When C substituting for N (1-fold site) in LiN3 (space group R-3m) (1 in 24) is calculated with DFT (r2SCAN), the total magnetic moment per cell is 1 μ_B and the largest atomic spin magnetic moment is 0.394 μ_B.
When a La substitutional on Pu (La(Pu)) in PuBr3 (space group Cmcm) (1 in 6) is calculated with HSEsol, the total magnetic moment per cell is 25 μ_B and the largest atomic spin magnetic moment is 4.817 μ_B.
When ZnIr2Hf (space group Fm-3m) is calculated with DFT (PBEsol), the formation enthalpy is -0.69 eV per atom.
We ran DFT (r2SCAN) on a HgMg2Se3(0 1 0) slab (space group Cc) (6.4 Å film) and found that its theoretical E_gap is 2.32 eV.
When a Ge3Si(1 1 0) slab (space group I-42d) (7.9 Å film, hydrogen-capped) is calculated with hybrid DFT (HSE06), the electron affinity is 3.02 eV.
We ran DFT (PBEsol) on Ga6Cd3ZnLi2Ba3 (space group C2) and found that its V/N is 23.3 Å3/atom.
When a Zr substitutional on Ta (Zr(Ta)) in AlTa2C MAX phase (25% Zr) is calculated with DFT (r2SCAN), the lattice constant a is 3.123 Å, the c is 14.13 Å, the mean distance between the dopant and its 3 nearest neighbours is 2.271 Å and the relative change in volume per atom is 4.549 %.
When neutral antisite Ga on the As sublattice (Ga(As)) in chalcopyrite AlGaAs2 (40-atom cell) is calculated with r²SCAN+D4, the total magnetic moment per cell is 2 μ_B and the largest atomic spin magnetic moment is 0.273 μ_B.
When neutral antisite La on the Rh sublattice (La(Rh)) in RhLaPF (space group P4/nmm) (32-atom cell, from the pure elements) is calculated with r²SCAN+D3(BJ)-ATM+SOC (remark: doubtful: it includes the strain energy of another functional's geometry), the ΔEf is 2.90 eV.
We ran DFT (r2SCAN) on CoCu2Ba2O2S2 (space group I4/mmm) (remark: doubtful: the cells may be in different spin or electronic states, so their differences needn't come from the stated change) and found that its near-Fermi-level density of states (DOS, window half-width ≈ 0.4 eV) is 0.127 states/eV per atom and its DOS spin polarization near EF is -63.20 %.
When neutral antisite Zr on the Ti sublattice (Zr(Ti)) in a sheet of Ti3ZrTe8 (36-atom cell) is calculated with DFT (r2SCAN), the workfunction is 4.97 eV.
When AlSc3O (space group Pmmm) is calculated with BEEF-vdW, the V/N is 17.3 Å3/atom.
When an AgLaSeTe(11-20) slab (space group R-3m) (9.5 Å film) is calculated with DFT (PBEsol), the surface formation energy is 0.45 J/m2.
We ran r²SCAN+D3(BJ) on Bi substituting for Se (site 2 of 6) in HfPt3Se6Te2 (space group P3m1) (1 in 18) and found that its substitution energy is 0.61 eV.
We ran r²SCAN+SOC on the (10-10) surface of Hf2Zr3N4 (space group P-3m1) (8.3 Å film) and found that its theoretical E_gap is 0.00 eV.
We ran DFT (LDA) on hcp Ag (space group P63/mmc) and found that its V/N is 16.1 Å3/atom. When it is measured, the volume is 17.81 Å³/atom (diffraction).
We ran RS-DDH on a neutral He interstitial in X2-Sc2SiO5 (space group C2/c) (32-atom cell) and found that its theoretical widest band gap in the vicinity of the Fermi level is 7.169 eV and its theoretical electronic gap between occupied and empty levels is 7.169 eV.
We ran HISS on the (100) surface of NiCu3 (space group I4/mmm) (8.9 Å film) and found that its theoretical E_gap is 0.00 eV. Measurements on bulk Cu0.75Ni0.25 (alloy, Fm-3m) find a band gap of 0 eV (metallic, no gap).
We ran DFT (r2SCAN) on a HfNH(1 1 0) slab (space group F-43m) (5.2 Å film) and found that its theoretical direct band gap is 1.671 eV.
When a Re substitutional on Nb (Re(Nb)) in fergusonite NbLaO4 (1 in 4) is calculated with TASK, the total magnetic moment per cell is 2 μ_B and the largest atomic spin magnetic moment is 1.671 μ_B.
We ran r²SCAN+D3(BJ)-ATM+SOC on a Sn substitutional on Ga (Sn(Ga)) (16-fold site) in Ga3Y7N2 (space group P2/m) (1 in 6) and found that its near-Fermi-level density of states (DOS, window half-width ≈ 0.4 eV) is 0.382 states/eV per atom.
When a Ta substitutional on Ti (Ta(Ti)) (site 1 of 3) in Pt4Ti3ZrSi4 (space group Pm) (1 in 6) is calculated with hybrid DFT (HSE06) (remark: doubtful: it includes the strain energy of another functional's geometry), the substitution energy is 0.79 eV.
When a film, in (100) orientation, of PdK2S2 (about 9 Å thick) is calculated with DFT (PBEsol), the workfunction is 2.84 eV.
We ran PET-OMAD-S (machine-learned potential) on Ga3Y2LaN6 (space group C2) and found that its V/N is 14.1 Å3/atom.
When an InHf2N(11-20) slab (space group R3m) (8.0 Å film) is calculated with DFT (r2SCAN), the nearest-neighbor distance averaged over all atoms is 2.360 Å, the geometric slab thickness excluding atomic radii is 6.431 Å and the shortest nearest-neighbor distance is 2.061 Å.
We ran hybrid DFT (HSE06) on a Rh2SrAs2(0 0 1) slab (space group P21/c) (4.2 Å film) and found that its theoretical E_gap is 0.00 eV.
When the (110) surface of MgFeRhPt (space group F-43m) (6.4 Å film) is calculated with HISS (remark: doubtful: the cells may be in different spin or electronic states, so their differences needn't come from the stated change), the workfunction is 4.23 eV.
When neutral antisite Pt on the Fe sublattice (Pt(Fe)) in PdPt3Fe4 (space group P4/mmm) (32-atom cell) is calculated with DFT (r2SCAN), the near-Fermi-level density of states (DOS, window half-width ≈ 0.4 eV) is 0.609 states/eV per atom, the DOS spin polarization near EF is -53.76 %, the total magnetic moment per cell is 54.38 μ_B and the largest atomic spin magnetic moment is 3.354 μ_B.
When the (110) surface of AgInHfS3 (space group Cmcm) (10.5 Å film) is calculated with DFT (r2SCAN), the VBM depth below vacuum is 5.38 eV.
We ran DFT (r2SCAN) on a LaPSe(1 1 0) slab (space group Pnma) (10.3 Å film) and found that its VBM depth below vacuum is 3.91 eV.
We ran DFT (r2SCAN) on an In2PAs(0 1 0) slab (space group Cm) (6.3 Å film) and found that its VBM depth below vacuum is 5.27 eV.
We ran N12 on a Cu2SrSe2(11-20) slab (space group P-3m1) (4.1 Å film) and found that its electron affinity is 2.37 eV.